Computed values

| Formula | Functional | Density of states within about 0.4 eV of the Fermi level [states/eV per atom] | Spin polarisation near the Fermi level [%] | Largest spin moment on one atom [μB] | experimental value |
|---|---|---|---|---|---|
| Heusler NbCo2Al | rSCAN | 0.244 | 93.50 | 1.151 | ordered moment = 0.67 μB (for Co) |